DFT results

When MgVBr6 (space group R-3) (-3% biaxial strain in the (0001) plane) is calculated with DFT (r2SCAN), the computed band gap is 0.00 eV.
When β-BBO (BaB$_{2}$O$_{4}$) is calculated with DFT-PBEsol (remark: without LO-TO splitting), the highest optical phonon frequency at Γ is 1519 cm⁻¹.
We ran hybrid DFT (HSE06) on BiScO$_{3}$ (space group R3c, no. 161) and found that its computed band gap is 4.22 eV.
As measured, C3S8 (P-1) has a volume of 20.98 Å³/atom (diffraction). We ran DFT (LDA) on C3S8 (space group P-1) and found that its average volume per atom is 18.3 Å^3/atom.
We ran DFT-PBEsol on CoNi$_{3}$Ge$_{2}$ (space group P4mm, no. 99) (+2.4% biaxial strain in the (001) plane) and found that its average volume per atom is 12.1 Å^3/atom.
We ran PET-OMat-S (machine-learned potential) on Fe$_{10}$AlGa$_{5}$ (space group Immm, no. 71) and found that its enthalpy of formation is -0.12 eV atom⁻¹.
When TaPd$_{2}$ (space group Immm, no. 71) is calculated with PET-OMat-S (machine-learned potential), the incompressibility is 200 GPa.
We ran DFT (r2SCAN) on CuIF$_{6}$ (space group P3m1, no. 156) and found that its computed band gap is 0.00 eV.
We ran EAM (force field) on Ni2Pd (space group P2/m) and found that its incompressibility is 147 GPa.
We ran DFT-PBEsol on Ca5MgTe5S (space group Cm) (-1.5% biaxial strain in the (100) plane) and found that its orientationally averaged effective hole mass (harmonic average) is 0.353 m_0, its E$_{strain}$ is 3.389 meV atom⁻¹ and its average in-plane stress (tensile positive) is -1.208 GPa.
We ran Stillinger-Weber (force field) on CdHgSSe (space group P3m1, no. 156) (-1.6% biaxial strain in the (0001) plane) and found that its E$_{strain}$ is 4.748 meV atom⁻¹ and its average in-plane stress (tensile positive) is -1.830 GPa.
When ScCo$_{3}$B$_{2}$ (space group P6/mmm, no. 191) (+2.25% shear strain between [11-20] and [0001]) is calculated with WC, the N(E) within ~0.2 eV of E$_{F}$ is 0.510 states/eV per atom.
When Rb2PuCl6 (space group P-3m1) is calculated with PET-OMat-S (machine-learned potential), the stiffness matrix element C11 is 20.46 GPa, the stiffness matrix element C12 is 6.76 GPa, the stiffness matrix element C13 is 3.57 GPa, the stiffness matrix element C33 is 14.68 GPa and the stiffness matrix element C44 is 0.00 GPa.
When Li$_{2}$PbSnS$_{2}$Se$_{2}$ (space group P$\bar{4}$2$_{1}$m, no. 113) is calculated with PBE0, the computed band gap is 3.28 eV.
When Ni$_{7}$Ag$_{2}$ (space group P$\bar{6}$2m, no. 189) (on the lattice of Ni7Cu2) is calculated with MACE-MPA-0 (machine-learned potential), the G$_{Hill}$ is 48.94 GPa, the aggregate Young's modulus Y (VRH) is 139.1 GPa, the stiffness matrix element C11 is 385.6 GPa, the stiffness matrix element C12 is 307.9 GPa, the stiffness matrix element C13 is 185.7 GPa and the stiffness matrix element C33 is 522.9 GPa.
We ran SevenNet-0 (machine-learned potential) on NbVRu$_{3}$Si$_{2}$ (space group R3m, no. 160) (+1% biaxial strain in the (0001) plane) and found that its average volume per atom is 15.1 Å^3/atom.